With r2SCAN, we obtain for iron niobium oxide (FeNb₅O₁₄) in P1̄ a volume of 14 A^3/atom.
Calculations on gallium hafnium oxide (GaHf₂O₄) in P1̄ with r2SCAN yield a volume of 13 A^3/atom.
With r2SCAN, we obtain for ScGeO2(BO3) in P21/c a volume of 10 A^3/atom.
With r2SCAN, we obtain for BeSiN2 in Cm a volume of 8 A^3/atom. In the lab, BeSiN2 (Pna21) shows a volume of 8.36 Å³/atom (diffraction).